Simulation summary

Within r²SCAN+D3(BJ), TiNb3S8 (P-3m1) is found to have a lattice constant a of 6.745 Å, a lattice constant c of 5.856 Å, a density of 4.196 g/cm³ and a mean distance to the nearest neighbour of 2.446 Å.
Experimentally, CuSO4 (Pnma) has a volume of 11.27 Å³/atom (100 K, diffraction). Within DFT-PBEsol, CuSO4 (#82) is found to have a volume of 13.0 Å³/atom.
Within DFT-r2SCAN, the francium nickel hydride Fr2NiH4 (#139) (P = 1.5 GPa) is found to have a mean electron mass of 0.47 m_e.
Within EAM (force field), the Mo-Fe-Pt compound MoFe2Pt3 (#123) (-1.6% equibiaxial strain in (001)) is found to have a volume of 13.7 Å³/atom.
the tantalum tungsten arsenide Ta3WAs4 (#8) was studied in DFT (LDA) (remark: doubtful: it includes the strain energy of another functional's geometry), where its energy relative to the Cc order equals 0.685 meV/atom.
Within r²SCAN+D3(BJ)-ATM, C2H3N (#14) is found to have a mean electron mass of 2.08 m_e.
Within DFT-PBEsol, PdTe2 (P-3m1) (+2.25% shear strain between [0001] and [1-100]) is found to have a density of states within about 0.2 eV of the Fermi level of 0.490 states/eV per atom, a mean Fermi velocity of 6.377 10⁵ m/s, an energy relative to the unstrained cell of 0.808 meV/atom and a shear stress of 0.545 GPa.
HfBr2I2 (#65) was studied in r²SCAN+D3(BJ), where its volume equals 35.2 Å³/atom.
Within DFT-PBEsol, Al3LuSc2O9 (P3m1) is found to have a mean electron mass of 0.80 m_e.
Within rVV10, Sr3In2O4Te2 (#166) (remark: without LO-TO splitting) is found to have a top optical phonon of 434 cm-1.
r-BS (#166) was studied in r²SCAN+rVV10, where its theoretical smallest direct gap equals 3.419 eV.
the tin lead oxide Sn3PbO8 (#71) was studied in SCAN+rVV10, where its theoretical smallest direct gap equals 0.695 eV.